| compound | space group | system | measured | functional | volume [Å³/atom] |
|---|---|---|---|---|---|
| HfTiNb2N4 | P2/m | -0.75% biaxial strain in the (001) plane | - | DFT-PBE | 11 |
| LiPd2Sn | Fm-3m | - | volume 15.36 Å³/atom (diffraction) | DFT (r2SCAN) | 16 |
| In2AlGaO6 | Cm | - | - | RPBE | 13 |
| SiGe5N8 | Cc | -0.8% biaxial strain in the (001) plane | - | DFT-PBEsol | 12 |